Calculated properties

- B1 AlN(110) surface, 15.7 Å slab: r2SCAN meta-GGA computed band-gap energy 1.65 eV [experiment: bulk AlN (2H, P63mc): band gap = 6.2 eV (300 K)]
- NiAg in Pm-3m: DFT (PBEsol) a-axis lattice constant 2.996 Å, D_calc 10.29 g/cm3, average nearest-neighbor distance 2.595 Å, smallest interatomic separation 2.595 Å
- ZrCuSiP in P4/nmm: DFT (PBEsol) formation energy from the elements -0.82 eV/atom
- ordered TaW₁.₅Mo₀.₅(010) surface in Cmm2, 9.1 Å slab: DFT (PBEsol) work function φ 4.84 eV
- 3R-NbS₂, 2D form, 1 ML: optB88-vdW work function φ 6.30 eV
- cubic K₂AgSbCl₆: PBEsol+D3 computed band-gap energy 1.03 eV
- MgO in Fm-3m: HSE06 hybrid DFT computed largest energy gap near the Fermi level 6.596 eV, computed energy of the lowest unoccupied state relative to the highest occupied state 6.596 eV [experiment: band gap = 7.8 eV]
- Be₅CdO₆ in Cm: MACE-MPA-0 (machine-learned potential) cell volume per atom 8.5 Å^3/atom